compound, symmetry, system, lab value, theory, remark, result
MnFe2NiGe2, P3m1, -, -, MACE-MPA-0 (machine-learned potential), -, cell volume per atom 12.3 Å³ per atom
tantalum pentoxide, Cmmm, -, Ta2O5 (Pmmm): volume = 12.73 Å³/atom (diffraction), SevenNet-0 (machine-learned potential), -, cell volume per atom 14.1 Å³ per atom
IGZO, R3m, uniaxial strain ∥ [112̄0]: +2%, -, PBEsol, -, cell volume per atom 11.8 Å³ per atom
Pb₆SSe₂Te₃, C2/m, "+3.6% equibiaxial strain in (001), other strain components zero", -, LDA, doubtful, directionally averaged hole effective mass (harmonic mean) 0.123 mₑ
ZrWN2, P-6m2, at 7.5 GPa, -, PBE, -, mean density of states in a window of roughly ±0.2 eV centred on EF 0.186 states/eV per atom
AlNb2, P63/mmc, -, -, PW91, -, heat of formation -0.20 eV atom⁻¹
Al₃Ta₃N₈, P6̄, -, -, LDA, -, theoretical Eg 0.66 eV
Ba₂PbSn₃O₉, P4/mmm, [100]–[001] shear strain: +3.6%, -, HSE06@PBE, -, theoretical Eg 2.28 eV